Compound, Symmetry, measured, Theory, Shear modulus [GPa], Young's modulus [GPa]
CdSnSb2, I-42d, -, r²SCAN, 20, 52
hexagonal lanthanum sesquioxide, -, -, r²SCAN, 43, 115
ZrWN₂, "Pnma, orthorhombic", -, r²SCAN, 159, 405
C40 TaSi2, P6422, "shear modulus = 151 GPa (295 K, resonant ultrasound spectroscopy), Young's modulus = 357 GPa", r²SCAN, 157, 371
Ni₅(SeO₃)₄Br₂, "P1̄, triclinic", -, r2SCAN+U, 30, 78
CsSmMnSe3, Cmcm, -, r2SCAN+rVV10, 17, 43
Sc₃S₂, "R3̄m, rhombohedral", -, r²SCAN, 54, 134
Al₂SiS, "I4̄2d, tetragonal", -, r²SCAN, 38, 98
Mg₄Cu, "I4/m, tetragonal", -, r²SCAN, 23, 60
thorium titanate, "P3̄1m, trigonal", -, r²SCAN, 70, 188
breyite (CaSiO3), P-1, -, r2SCAN+rVV10, 46, 117
Ni₄Al, "I4/m, tetragonal", -, r²SCAN, 86, 226